First-principles data

formula  symmetry  case  method  result  experiment
ordered Mg0.4Zn0.6O  C2/m  +3% shear deformation between [010] and [100]  PBE  electron effective mass 0.24 electron masses  -
ordered InP0.75As0.25  R-3m  -0.8% (10-10) biaxial strain  PBEsol  strain normal to the (10-10) plane 0.757 %  -
TlCaBr3  Pm-3m  -  PBEsol  volume 34 Å³ per atom  -
Cs4Cl3Br  Pmmm  -  RPBE  electron effective mass 0.53 electron masses  -
wurtzite CdTe  -  -  r2SCAN  volume 35 Å³ per atom  CdTe (F-43m): volume 34.01 Å³/atom (diffraction)
TiNiSi4  R-3m  +1% uniaxial strain along [11-20]  MACE-MPA-0 (machine-learned potential)  energy relative to the unstrained cell 0.572 meV/atom; uniaxial stress, positive in tension 1.252 GPa  -
Zr2Hf3C4N  R3m  -  SevenNet-l3i5 (machine-learned potential)  volume 13 Å³ per atom  -
MoZrS4  P-6m2  -  PBE+D3(BJ)  shear modulus (Hill average) 23.73 GPa; Young's modulus (Hill average) 61.81 GPa; elastic constant C11 159.8 GPa; elastic constant C12 70.52 GPa; elastic constant C13 9.62 GPa; elastic constant C33 57.32 GPa  -
In7PAs3Sb3  Imm2  -  PET-OMAD-S (machine-learned potential)  volume 30 Å³ per atom  -
Fe3RhN  Pm-3m  -  LDA  magnetic moment 1.2 μB per atom  net moment 1.66 μB/atom (from the saturation magnetisation)
In2Ca3As4  Pnnm  -1.5% (010) biaxial strain  PBEsol  longest distance from As to its first shell of neighbours 3.229 Å; strain normal to the (010) plane 0.915 %  -
Al2Sc2YN5  R3m  +1.5% (10-10) biaxial strain, out-of-plane dimension fixed  PBE  energy relative to the unstrained cell 7.143 meV/atom; mean in-plane stress, positive in tension 6.955 GPa  -